When GeSi7 (P-43m, cubic) is calculated with G0W0 with spin-orbit coupling, the computed band gap is 1.09 eV.

We ran r²SCAN on the (11-24) facet of barium gold antimonide (BaAuSb) (P6_3/mmc, hexagonal) and found that its specific surface energy is 0.57 J m⁻².

We ran GGA-PBEsol on the Hf-Pt-Zn compound HfPtZn (Pnma, orthorhombic) and found that its mean atomic volume is 16.8 Å³/atom.

When Al2Te3 (R-3c) is calculated with HSE, the computed band gap is 0.71 eV. Experiment gives Al2Te3 (phase not stated) a band gap of 2.5 eV.

We ran HSE on barium strontium titanium oxide (BaSr3Ti4O12) (R3m, rhombohedral) and found that its computed band gap is 3.50 eV. Experiment gives Ba0.25Sr0.75TiO3 (alloy, Pm-3m) a band gap of 3.4 eV (film, UV-vis spectrophotometry).

When the (110) facet of Mn-Co-Al compound MnCo5Al6 (Cmmm, orthorhombic) is calculated with r²SCAN, the work function is 4.19 eV.

When calcium lead oxide (Ca2PbO4) (Pbam, orthorhombic) is calculated with r2SCAN+rVV10, the calculated density is 6.11 g/cm³, the decomposition energy (negative if stable) is -46 meV/atom and the E_coh per atom is 5.13 eV per atom.

When the (103) facet of strontium yttrium oxide (SrY2O2) (I4/mmm, tetragonal) is calculated with r2SCAN+rVV10, the specific surface energy is 0.72 J m⁻².